Simulation summary

| crystal | space group | functional | volume per atom [Å3/atom] | experiment |
|---|---|---|---|---|
| cubic VCr | Pm-3m | r²SCAN | 12.8 | - |
| tetragonal Mg2SnSiP4 | I-4 | r²SCAN | 22.9 | - |
| cubic Lu2MgTe4 | Fd-3m | r2SCAN+rVV10 | 33.3 | - |
| cubic YMgHg2 | Fm-3m | r²SCAN | 22.6 | - |
| CuZn2GaTe4 | I-42m | HSE | 28.3 | - |
| alpha-mercury sulfide | - | r2SCAN+D4 | 24.4 | volume 23.55 Å³/atom (diffraction) |
| monoclinic Gd12Ta3AsO28 | C2/m | r²SCAN | 13.4 | - |
| rhombohedral LaNi2Si | R-3m | r²SCAN | 17.3 | volume 17.63 Å³/atom (293 K, diffraction) |
| orthorhombic Li4SrCu2 | Cmmm | r²SCAN | 20.6 | - |
| hexagonal ZrReSi | P-62m | r²SCAN | 16.0 | - |
| monoclinic CaZn7Ta8O28 | C2 | r2SCANh | 13.3 | - |
| orthorhombic TlHgCl3 | Pnma | HSE06+D3 | 27.8 | - |